Relaxed structures from a DFT study of interstitial Ru in GaN (P63mc)

They can include metastable forms and reference structures, such as a clean host or a free molecule. Learned potentials proposed many of the starting structures, and made any amorphous part.

A periodic cell (Ga36N36Ru, charge +1, atomic moments summing to 0.9 μB), relaxed in r2SCAN with forces of up to 0.33 eV/Å left:
73
Lattice="9.5516 0 0 4.7758 8.2719 0 0 0 10.3689" pbc="T T T"
N 6.68 7.03 1.615
Ru 5.19 8.026 1.637
N 3.198 1.881 1.946
N 6.296 1.877 1.94
N 9.442 1.872 1.918
N 7.985 4.536 1.936
N 4.747 4.561 1.949
N 11.144 4.601 1.946
N 9.577 7.364 1.931
N 12.647 7.448 1.916
Ga 4.755 0.923 2.587
Ga 3.175 3.681 2.595
Ga 6.362 3.691 2.585
Ga 9.555 3.688 2.592
Ga 8.094 6.335 2.601
Ga 11.121 6.435 2.586
Ga 7.826 1.011 2.66
Ga 1.686 1.205 2.832
Ga 4.566 6.203 2.836
N 4.77 0.935 4.533
N 3.183 3.687 4.543
N 6.36 3.685 4.533
N 9.554 3.69 4.534
N 7.954 6.443 4.526
N 11.139 6.44 4.527
N 7.94 0.943 4.572
N 1.609 0.982 4.693
N 4.74 6.401 4.692
Ga 3.232 1.879 5.248
Ga 6.346 1.859 5.205
Ga 9.517 1.877 5.218
Ga 4.776 4.545 5.247
Ga 7.95 4.593 5.167
Ga 11.146 4.604 5.188
Ga 6.365 7.363 5.171
Ga 9.553 7.374 5.162
Ga 12.692 7.381 5.213
N 6.352 1.85 7.141
N 9.529 1.853 7.14
N 7.955 4.575 7.101
N 11.148 4.596 7.131
N 6.372 7.35 7.125
N 9.564 7.37 7.097
N 12.71 7.371 7.136
N 3.206 1.857 7.162
N 4.773 4.567 7.159
Ga 1.592 0.947 7.703
Ga 4.748 6.42 7.698
Ga 7.996 6.412 7.682
Ga 4.777 0.919 7.79
Ga 7.94 0.934 7.763
Ga 3.179 3.681 7.811
Ga 6.37 3.678 7.794
Ga 9.55 3.69 7.764
Ga 11.131 6.433 7.761
N 1.612 0.953 9.639
N 4.756 6.412 9.632
N 8.055 6.383 9.608
N 4.774 0.921 9.736
N 7.938 0.944 9.701
N 6.371 3.69 9.74
N 9.565 3.691 9.708
N 11.141 6.427 9.707
N 3.188 3.682 9.751
Ga 6.451 7.307 10.008
Ga 9.548 1.86 10.285
Ga 9.562 7.355 10.343
Ga 12.716 7.362 10.275
Ga 3.176 1.838 10.353
Ga 6.357 1.852 10.364
Ga 4.778 4.618 10.354
Ga 7.973 4.593 10.354
Ga 11.149 4.6 10.358
